Computed values

| Compound | Symmetry | Case | lab value | Method | Remark | Result |
|---|---|---|---|---|---|---|
| Co3NiSi8 | R-3m, No. 166 | uniaxial [11-20] strain of -1% | - | PET-OMAD-S (machine-learned potential) | - | volume 12.5 Å³ per atom |
| InGa3Al2N6 | Cm, No. 8 | - | - | DFT-PBE | - | calculated band gap Eg 1.68 eV |
| Ge3SiO8 | P2, No. 3 | biaxially strained by -2.25% in the (100) plane | - | PET-OMAD-S (machine-learned potential) | - | strain energy 14.25 meV atom⁻¹; mean biaxial stress (tension positive) -11.74 GPa |
| tetragonal hafnium dioxide | - | - | HfO2 (monoclinic, P21/c): formation enthalpy -1144 kJ/mol | r²SCAN+rVV10 | doubtful: it includes the strain energy of another functional's geometry | ΔHf -3.95 eV/atom |
| CuNi2O3 | P-3m1, No. 164 | - | - | DFT (LDA) | - | magnetic moment 0.42 μB/atom |
| K3TeF | Pm-3m, No. 221 | biaxially strained by +1.2% in the (001) plane | - | TASK | - | average electron effective mass 0.44 m0 |
| ZrRh3B2 | P6/mmm, No. 191 | - | - | optB88-vdW | - | calculated band gap Eg 0.00 eV |
| HFeO2 | P-1, No. 2 | - | HFeO2 (Pnma): ordered moment 3.64 μB (for Fe, 64.8 K, neutron powder diffraction) | DFT (LDA) | - | largest on-site spin moment 3.870 μB |
| WFe | Cmmm | +2% uniaxial strain along [001], other dimensions held | - | DFT-PBEsol | - | magnetic moment 0.00 μB/atom |
| YGaSc2Al2N6 | C2, No. 5 | at 4 GPa | - | DFT-PBE | - | volume 10.7 Å³ per atom |
| Ta3WC4 | P-1 | C2/m order with 42% unlike pairs | - | DFT-r2SCAN | - | density 14.66 g cm⁻³; average nearest-neighbor distance ⟨dNN⟩ 2.201 angstrom |
| Ta3FeS6 | P6322 | -1.5% uniaxial strain along [0001] | - | DFT-HSE06 | - | largest on-site spin moment 1.237 μB |